First-principles data

Compound & Symmetry & Case & Theory & Theoretical band gap [eV] & experiment \\
\hline
trigonal BiHSrZn & P3m1, no. 156 & - & HSE06 & 1.06 & - \\
monoclinic S$_6$Se$_4$Sn$_5$ & C2/m, no. 12 & two-dimensional structure, 2-layer slab & HSE06+D3 & 1.80 & bulk SnS1.2Se0.8 (alloy, P-3m1): band gap = 1.71 eV (300 K, piezoreflectance) \\
cubic CrF$_6$La & Fm$\bar{3}$m, no. 225 & - & RS-DDH & 8.74 & - \\
(100)-oriented monoclinic AsGa$_3$P$_2$ surface & C2/m, no. 12 & thickness t = 11.8 Å & r2SCAN & 0.89 & - \\
MgLaPdAg & R3m & (11-20) surface, 4.6 Å film & HSE06 & 0.00 & - \\
Mg3Y4Ru2 & P2/m & (110) surface, 13.6 Å film & r2SCAN & 0.00 & - \\
(11$\bar{2}$0)-oriented hexagonal AlAsCaO surface & P6$_3$mc, no. 186 & thickness t = 9.7 Å & sX-LDA & 2.43 & - \\
(100)-oriented monoclinic Ru$_2$V$_5$ surface & C2/m, no. 12 & thickness t = 13.9 Å & BEEF-vdW & 0.00 & - \\
Pd$_2$SbY & - & (11$\bar{2}$0)-cut slab, ≈11-Å-thick layer with the outermost Pd substituted by Ni, indices in the ordered crystal's lattice basis & SG4 & 0.00 & - \\
(11$\bar{2}$0)-oriented rhombohedral AuBiMg$_2$Pd$_4$ surface & R$\bar{3}$m, no. 166 & thickness t = 6.8 Å & PBEsol & 0.00 & - \\
(100)-oriented tetragonal Cl$_2$Rb surface & I4/mmm, no. 139 & thickness t = 6.7 Å & HSE06 & 3.07 & - \\
(101)-oriented tetragonal Ag$_2$BeI$_4$ surface & I$\bar{4}$2m, no. 121 & thickness t = 5.6 Å & HISS & 4.41 & - \\
Mn2Rh3Sb & P-3m1 & (10-10) surface, 3.8 Å film & r2SCAN & 0.00 & - \\
rhombohedral Ge$_6$InTe$_8$ & R$\bar{3}$, no. 148 & two-dimensional structure, layer number N = 1 & HSE06 & 0.00 & - \\
Cs2K2CdP2 & R-3m & - & DD-r²SCANH & 1.86 & - \\
(11$\bar{2}$0)-oriented rhombohedral Al$_2$Ba$_2$Pt surface & R$\bar{3}$m, no. 166 & thickness t = 4.3 Å & PBEsol & 0.00 & - \\
monoclinic Br$_4$K$_2$Sn & C2/m, no. 12 & - & GW (G0W0@r²SCAN) & 4.05 & - \\
orthorhombic Au$_2$BaS$_4$Sn & I222, no. 23 & - & DD-RSH-CAM & 2.34 & - \\
(010)-oriented orthorhombic LaPt$_2$Y surface & Amm2, no. 38 & thickness t = 3.8 Å & HISS & 0.00 & - \\
(001)-oriented rock salt SSr surface & Fm$\bar{3}$m, no. 225 & thickness t = 14.9 Å & HSE06 & 3.50 & bulk SSr (rock salt, Fm-3m): band gap = 4.3 eV (indirect) \\
monoclinic BiIn & P2/m, no. 10 & - & r2SCAN & 0.00 & - \\
(001)-oriented orthorhombic MoSi$_2$ surface & Pnma, no. 62 & thickness t = 8.4 Å & r²SCAN+SOC & 0.00 & - \\
(100)-oriented tetragonal AgAlSe$_4$Zn$_2$ surface & I$\bar{4}$2m, no. 121 & thickness t = 5.8 Å & HISS & 2.61 & - \\
(11$\bar{2}$0)-oriented hexagonal CuSiY surface & P6$_3$/mmc, no. 194 & thickness t = 10.2 Å & r²SCAN+D3(BJ)-ATM & 0.00 & - \\